First-principles data

trigonal In₃Ga₂BN₆ in P3m1, P = 2.5 GPa | PET-OMAD-S (machine-learned potential) | V/N: 12.3 Å³/atom
hexagonal SbIn₂Bi₃ in P-6m2, +1.5% (10-10) biaxial strain | DFT (PBE) | ⟨σ_∥⟩ (tension positive): 0.500 GPa
trigonal Na₂LiGa₃S₃Se₃ in P31c | PBE+D3 | m_e*: 0.42 m0
MnS2 in Pnnm | AM05 | V/N: 13.4 Å³/atom [measured: MnS2 (Pa-3): volume = 18.76 Å³/atom (diffraction)]